DFT results

When LiAlS$_2$ (space group Pmmm, orthorhombic) is calculated with PET-OMAD-S (machine-learned potential) (remark: without LO-TO splitting), the maximum zone-center phonon frequency (no LO-TO splitting) is 506 cm-1.

When delafossite CuTaN$_2$ ((10$\bar{1}$0) biaxial strain, ε = -0.8%) is calculated with GLLB-SC (remark: doubtful), the conduction-band effective mass is 0.48 m0.

We ran LDA on PtSi (space group F$\bar{4}$3m, cubic) (12 GPa) and found that its DOS near E$_F$ (about ±0.2 eV) is 0.377 states/eV per atom, its average electron speed at the Fermi level is 9.914 10⁵ m/s and its enthalpy with the Pnma phase taken as zero is 731.8 meV atom⁻¹.

We ran PBE on AlSb (space group F$\bar{4}$3m, cubic) and found that its atomic volume is 30.1 Å³/atom. Experimentally, it has a volume of 28.86 Å³/atom (diffraction).